Simulation summary

In the lab, Hf2Pd (I4/mmm) shows a volume of 19.48 Å³/atom (diffraction). Within PBEsol, Hf2Pd (space group I4/mmm) is found to have a volume per atom of 19 Å3/atom. diamond (C) (uniaxial strain ∥ [001]: +1.6%) was studied in PBEsol, where its strain energy equals 3.719 meV per atom and its σ_uniaxial (tensile > 0) equals 16.49 GPa.